| Formula | Space group | Case | Method | Result | experiment |
|---|---|---|---|---|---|
| boron nitride | F-43m | -3% axial strain along [110] at fixed cross-section | DFT-r2SCAN | theoretical VBM–CBM gap 4.76 eV | unstrained BN (cubic, F-43m): band gap 6.4 eV |
| B2 RuAl | Pm-3m | - | DFT-r2SCAN | resistivity ρ at 300 K 6.9 micro-ohm cm | resistivity 14.3 μΩ cm (polycrystal, 300 K, van der Pauw) |